Calculated properties

According to PET-OMAD-S (machine-learned potential), Sr3Tl6As4P2 (P-1) has a G_Hill of 23.32 GPa, a Young's modulus (Voigt–Reuss–Hill average) of 59.01 GPa, a highest Γ-point phonon frequency of the simulation cell of 246.5 cm^-1, a mixing enthalpy with respect to R-3m SrTl2As2 and R-3m SrTl2P2 of 0.825 meV/atom, a Hill-averaged Poisson ratio of 0.265 and an isotropic aggregate VP of 3.194 km s⁻¹. At the optB86b-vdW level, Mo3Ir (Pm-3n) shows a DOS within ~0.4 eV of EF of 1.107 states/eV per atom. According to AM05, a (110) slab of Sr2HgGe (Fm-3m) (10.9 Å thin film) (remark: doubtful: the gap is so narrow that the bands may be crossed or inverted) has a calculated Eg (direct) of 0.305 eV. At the r2SCAN+rVV10 level, Mo2W2Cr9 (R3m) shows a ΔEf of 0.29 eV/atom. According to HISS, CuRh2O4 (Fd-3m) has a maximum local spin moment of 0.828 μB. In experiments on CuRh2O4 (tetragonally distorted spinel, I41/amd), the ordered moment is 0.56 μB (powder, for Cu, 4 K, neutron scattering). At the r2SCAN level, ZrNb3N4 (P-6m2) shows a DOS within ~0.4 eV of EF of 0.252 states/eV per atom. At the LDA level, a (100) film of KNa2VSe4 (about 11 Å thick (on the ordered crystal's own axes), with Te for the outermost Se) shows an E_vac − E_CBM of 4.87 eV. At the PET-OMat-S (machine-learned potential) level, a substitutional Au impurity at the In site in rock-salt InAs (Fm-3m) (substituted fraction x = 1/27) shows a ΔE_sub of 0.15 eV.